First-principles data

## iron mononitride (Fm-3m, no. 225)
r2SCAN meta-GGA results
net spin moment: 0.0 Bohr magnetons per atom

## Sn2NbSiS6 (P1)
r2SCAN+rVV10 results
net spin moment: 0.0 Bohr magnetons per atom

## RbFeO2 (P21/c)
r2SCAN+U results
net spin moment: 0.0 Bohr magnetons per atom

## intermetallic Lu4Co4Tl3Ga (Pmm2, no. 25)
DFT (PBEsol) results
remark: the magnetic order is undecided
net spin moment: 0.0 Bohr magnetons per atom

## chromium(III) telluride (P-31c, no. 163)
r2SCAN meta-GGA results
net spin moment: 1.2 Bohr magnetons per atom
measured: net moment 0.8 μB/atom (from magnetisation measurements)

## palladium copper carbide (PdCuC) (P-1, no. 2)
r2SCAN meta-GGA results
net spin moment: 0.0 Bohr magnetons per atom

## nickel nitride (Ni9N) (P312, no. 149)
r2SCAN meta-GGA results
remark: the magnetic order is undecided
net spin moment: 0.4 Bohr magnetons per atom

## tantalum molybdenum oxide (Ta2MoO7) (Pnna, no. 52)
r2SCAN+U+rVV10 results
remark: the magnetic order is undecided
net spin moment: 0.2 Bohr magnetons per atom

## Ni10Co7Fe6Si7O40 (P1, no. 1)
r2SCAN meta-GGA results
remark: the magnetic order is undecided
net spin moment: 0.2 Bohr magnetons per atom

## CuNbCO5 (C2/m, no. 12)
r2SCAN+rVV10 results
net spin moment: 0.0 Bohr magnetons per atom

## Ir2Si3 (Pmn21)
r2SCAN meta-GGA results
net spin moment: 0.0 Bohr magnetons per atom

## yttrium scandium hafnium selenide (YScHfSe5) (P1, no. 1)
r2SCAN+rVV10 results
net spin moment: 0.0 Bohr magnetons per atom

## MnNi2Bi (P63/mmc)
r2SCAN+rVV10 results
net spin moment: 1.2 Bohr magnetons per atom

## KBaBi2MnFe3O10 (Pmm2, no. 25)
r2SCAN meta-GGA results
net spin moment: 0.0 Bohr magnetons per atom

## cadmium beryllium oxide (Cd4BeO5) (Cmc2_1, no. 36)
r2SCAN meta-GGA results
net spin moment: 0.0 Bohr magnetons per atom

## magnesium manganese scandium nitride (Mg3MnScN4) (P2_1/m, no. 11)
HSE06 hybrid DFT results
net spin moment: 0.0 Bohr magnetons per atom

## PdIn2GeTe5 (P1, no. 1)
r2SCAN+rVV10 results
net spin moment: 0.0 Bohr magnetons per atom

## nickel iron hafnium oxide (NiFeHfO5) (Pbam, no. 55)
r2SCAN+U results
net spin moment: 0.0 Bohr magnetons per atom

## nickel oxide (P6_3/mmc, no. 194)
r2SCAN+rVV10 results
net spin moment: 0.0 Bohr magnetons per atom

## CaCu4O3 (I4/mmm)
r2SCAN meta-GGA results
remark: the magnetic order is undecided
net spin moment: 0.0 Bohr magnetons per atom

## Heusler Cu2HfAl (Fm-3m, no. 225)
r2SCAN meta-GGA results
net spin moment: 0.0 Bohr magnetons per atom

## Li2CoP4O12 (P-1, no. 2)
HSE06 hybrid DFT results
net spin moment: 0.0 Bohr magnetons per atom

## yttrium indium oxide (YIn3O6) (Pmc2_1, no. 26)
r2SCAN meta-GGA results
net spin moment: 0.0 Bohr magnetons per atom

## cobalt zinc boride (CoZnB) (P-1, no. 2)
r2SCAN meta-GGA results
net spin moment: 0.0 Bohr magnetons per atom